orthorhombic hafnium zirconium titanium silicide (HfZr5Ti4Si6) (Amm2); SevenNet-l3i5 (machine-learned potential); volume per atom 17.6 Å^3/atom
YGaAl2N4 (P3m1); PET-OMat-S (machine-learned potential); volume per atom 12.7 Å^3/atom
tetragonal strontium aluminum zirconium oxide (SrAl2ZrO6) (I-42m), at 5 GPa; DFT-LDA; volume per atom 9.6 Å^3/atom
body-centered cubic W; DFT (PBEsol); volume per atom 15.7 Å^3/atom [lab value: volume = 15.85 Å³/atom (diffraction)]
rhombohedral scandium gallium oxide (ScGaO3) (R3c), uniaxial strain ε = -2% along [0001]; DFT (PBEsol); volume per atom 10.5 Å^3/atom
rhombohedral yttrium aluminum oxide (YAlO3) (R-3c); DFT (PBE); volume per atom 10.4 Å^3/atom [lab value: YAlO3 (P63/mmc): volume = 12.34 Å³/atom (diffraction)]
TiN (P63/mmc); DFT (PBE); volume per atom 9.6 Å^3/atom [lab value: TiN (Fm-3m): volume = 9.51 Å³/atom (diffraction)]
K2GeF6 (P-3m1), -0.5% uniaxial strain along [0001]; MACE-MPA-0+D3(BJ) (machine-learned potential); volume per atom 14.4 Å^3/atom [lab value: unstrained K2GeF6 (P-3m1): volume = 14.13 Å³/atom (diffraction)]